{"compound": "magnesium titanium nitride Mg7Ti9N16", "space_group": "R-3m, #166", "method": "DFT (r2SCAN)", "volume [Å³/atom]": 10}
{"compound": "ZrPbTl3Se4I", "space_group": "P4_1, #76", "method": "r²SCAN+rVV10", "volume [Å³/atom]": 31}
{"compound": "thallium indium fluoride TlIn3F6", "space_group": "P4/mmm, #123", "method": "r²SCAN+rVV10", "volume [Å³/atom]": 18}
{"compound": "Ga2Na2SiP4", "space_group": "P-42_1m, #113", "method": "DFT (r2SCAN)", "volume [Å³/atom]": 20}
{"compound": "SbTeSe", "space_group": "C2/m", "method": "r²SCAN+D4", "volume [Å³/atom]": 31}
{"compound": "δ-tantalum mononitride", "space_group": "Fm-3m, #225", "lab value": "TaN (P6/mmm): volume = 11.31 Å³/atom (diffraction)", "method": "DFT (r2SCAN)", "volume [Å³/atom]": 11}
{"compound": "Co7NiSi16", "space_group": "Fm-3m", "method": "DFT (r2SCAN)", "volume [Å³/atom]": 13}
{"compound": "Al3AsS3", "space_group": "Cm", "method": "r²SCAN+rVV10", "volume [Å³/atom]": 22}
{"compound": "Zr3SiO8", "space_group": "I-42m, #121", "method": "DFT (r2SCAN)", "volume [Å³/atom]": 11}
{"compound": "lanthanum vanadium nitride LaVN2", "space_group": "I-42d, #122", "method": "DFT (r2SCAN)", "volume [Å³/atom]": 14}
{"compound": "Be3SiSb2Te2", "space_group": "P-4m2, #115", "method": "r²SCAN+rVV10", "volume [Å³/atom]": 23}
{"compound": "MgTe", "space_group": "Fm-3m", "lab value": "MgTe (P63mc): volume = 33.00 Å³/atom (diffraction)", "method": "r²SCAN+rVV10", "volume [Å³/atom]": 26}
{"compound": "strontium lanthanum silicide Sr3LaSi8", "space_group": "P-4m2, #115", "method": "DFT (r2SCAN)", "volume [Å³/atom]": 23}
{"compound": "Sc3Ru3GeSi2", "space_group": "P-62m", "method": "DFT (r2SCAN)", "volume [Å³/atom]": 16}
{"compound": "intermetallic HfSn", "space_group": "P2_13, #198", "system": "spin polarisation off", "lab value": "HfSn (P213): volume = 21.88 Å³/atom (diffraction)", "method": "r²SCAN+rVV10", "volume [Å³/atom]": 22}
{"compound": "intermetallic Cu4Hg2Zn", "space_group": "R-3, #148", "method": "DFT (r2SCAN)", "volume [Å³/atom]": 15}
{"compound": "GaTi3Ge3TaO16", "space_group": "Cmmm, #65", "method": "DFT (r2SCAN)", "volume [Å³/atom]": 10}
{"compound": "titanium tin oxide TiSnO4", "space_group": "I4_1md, #109", "method": "DFT (r2SCAN)", "volume [Å³/atom]": 11}
{"compound": "magnesium palladium telluride MgPd5Te2", "space_group": "I4/mmm, #139", "method": "DFT-PBEsol", "volume [Å³/atom]": 19}
{"compound": "Nb2O3F3", "space_group": "C2/c, #15", "method": "r²SCAN+rVV10", "volume [Å³/atom]": 16}
{"compound": "Be4HgTeSe3", "space_group": "R3m, #160", "method": "DFT (r2SCAN)", "volume [Å³/atom]": 20}
{"compound": "CdGeTe2", "space_group": "R3m", "method": "r²SCAN+rVV10", "volume [Å³/atom]": 33}
{"compound": "SnIn3Si4O14", "space_group": "P2, #3", "method": "DFT (r2SCAN)", "volume [Å³/atom]": 12}
{"compound": "K2GeH2", "space_group": "P2_1/m, #11", "method": "DFT (r2SCAN)", "volume [Å³/atom]": 24}
{"compound": "Sr2TiGeO6", "space_group": "P4/mmm", "method": "r²SCAN+rVV10", "volume [Å³/atom]": 11}
{"compound": "dititanium oxide", "space_group": "Pbcn, #60", "method": "DFT (r2SCAN)", "volume [Å³/atom]": 12}
{"compound": "thallium calcium oxide Tl2Ca2O5", "space_group": "C2/m, #12", "method": "DFT (r2SCAN)", "volume [Å³/atom]": 14}
{"compound": "Au2Al3", "space_group": "P-3m1", "method": "r²SCAN+rVV10", "volume [Å³/atom]": 17}
{"compound": "Cs2HgSiTe4", "space_group": "C2/c", "method": "r²SCAN+rVV10", "volume [Å³/atom]": 40}
{"compound": "TbGeH2", "space_group": "Cmcm, #63", "method": "DFT (r2SCAN)", "volume [Å³/atom]": 13}
{"compound": "scandium aluminum germanide Sc3Al8Ge", "space_group": "Cmmm, #65", "system": "spin polarisation off", "method": "DFT (r2SCAN)", "volume [Å³/atom]": 17}
{"compound": "hafnium iridium boride Hf5Ir3B", "space_group": "P6_3/mcm, #193", "method": "DFT-PBEsol", "volume [Å³/atom]": 17}